1. GaAl3N4 in Amm2, -1.5% biaxial strain in the (001) plane: WC theoretical bandgap energy 3.05 eV [expt.: Al0.75Ga0.25N (alloy, wurtzite, P63mc): band gap 5.25 eV (film, 300 K, deep-UV photoluminescence)]
2. cubic NiAuTe in F-43m: WC wavenumber of the lowest-lying optical phonon at the Brillouin zone centre (negative if imaginary) 99.11 cm^-1
3. hexagonal NbIrGe in P-6m2: optB88-vdW (remark: without LO-TO splitting) top zone-centre optical mode 244 cm^-1
4. orthorhombic Y2ScRh3Ni3In3 in Imm2: optB88-vdW near-Fermi-level density of states (DOS, window half-width ≈ 0.4 eV) 0.665 states/eV per atom
5. orthorhombic ordered Cd0.25Zn0.75S0.5Se0.5 in Cmm2: r2SCAN theoretical bandgap energy 1.79 eV
6. cubic TaRe in Pm-3m, at the lattice parameters of TaMn: vdW-DF3-opt2 theoretical bandgap energy 0.00 eV
7. hexagonal YLa in P-6m2: rSCAN near-Fermi-level density of states (DOS, window half-width ≈ 0.2 eV) 1.969 states/eV per atom, mean Fermi velocity ⟨vF⟩ 2.731 10⁵ m/s
8. half-Heusler MgPtSb in F-43m, +1% biaxial strain in the (110) plane, other dimensions held: r2SCAN wavenumber of the lowest-lying optical phonon at the Brillouin zone centre (negative if imaginary) 126.0 cm^-1
9. Al2PAs in R3m, +2.25% biaxial strain in the (0001) plane, other dimensions held: PBEsol strain energy 12.62 meV atom⁻¹, average in-plane normal stress (+ tensile, − compressive) 3.989 GPa
10. monoclinic ordered BiTa0.5Nb0.5O4 in P2: r2SCAN (remark: doubtful) effective mass of electrons 1.55 m0
11. tetragonal Cd2PbSSeTe in I4mm: PBEsol bulk modulus K 60 GPa
12. orthorhombic Pt3In4 in Cmmm: PBEsol atomic volume 19.1 A^3/atom
13. tetragonal ordered In0.5Al0.25Ga0.25Se in I-42m: WC formation energy from the elements -0.62 eV per atom
14. monoclinic LuTaS4 in P2/c: MACE-MPA-0 (machine-learned potential) (remark: without LO-TO splitting) top zone-centre optical mode 387 cm^-1
15. SbNS2F6 in C2/m, at 1 GPa: r²SCAN+rVV10 atomic volume 15.3 A^3/atom
16. tetragonal AgCu2VSe4 in P-42m: HISS+SOC (remark: without LO-TO splitting) top zone-centre optical mode 361 cm^-1
17. monoclinic Ni4AgSb in C2/m: r²SCAN+rVV10 near-Fermi-level density of states (DOS, window half-width ≈ 0.2 eV) 0.795 states/eV per atom
18. Pt4AgTiCu4 in Pmmm: BLYP (remark: doubtful: it includes the strain energy of another functional's geometry) Pt4AgCu5–Pt4AgTi5 mixing energy (Pmmm endmembers as reference) -114.0 meV atom⁻¹
19. Ta5VCN2 in P3m1: r2SCAN formation energy from the elements -0.85 eV per atom
20. NiCuIn4 in I422: r2SCAN free-carrier plasma energy averaged over all directions 7.224 eV, basal-plane Drude plasma energy ħω_p 7.336 eV, Drude plasma energy ħω_p along the c axis 6.994 eV, directionally averaged resistivity–mean free path product 9.443 10⁻¹⁶ Ω m², basal-plane resistivity scaling figure of merit (ρ0λ) 9.604 10⁻¹⁶ Ω m², c-axis resistivity–mean free path product 9.138 10⁻¹⁶ Ω m²
21. rhombohedral Ti2Nb2Ru in R-3m: r2SCAN mass density 7.734 g/cm3, ⟨dNN⟩ 2.583 Å, unit cell dimension a 4.608 Å, unit-cell edge length c 13.40 Å, mean interatomic distance between titanium and its 4 nearest neighbouring atoms 2.677 Å, mean interatomic distance between niobium and its 4 nearest neighbouring atoms 2.773 Å
22. tetragonal RuPdNi2 in P4/mmm, at the lattice parameters of MnPdNi2: WC total magnetic moment per atom 0.00 μB/atom
23. Li2AlCoO4 in P2/m: PBEsol directionally averaged hole effective mass (harmonic mean) 3.374 m0, Voigt–Reuss–Hill shear modulus 101.1 GPa, VRH-averaged elastic modulus E 248.4 GPa, isotropic Poisson ratio (VRH) 0.228, isotropic aggregate VP 8.195 km/s
24. trigonal InGaAlSb3 in P3m1: PBEsol elastic tensor component C44 23.00 GPa, isotropic Poisson ratio (VRH) 0.276, calculated Vickers hardness (empirical relation) 3.852 GPa, isotropic aggregate VP 3.985 km/s, vt (polycrystal) 2.216 km/s, Debye temperature (elastic) 234.6 K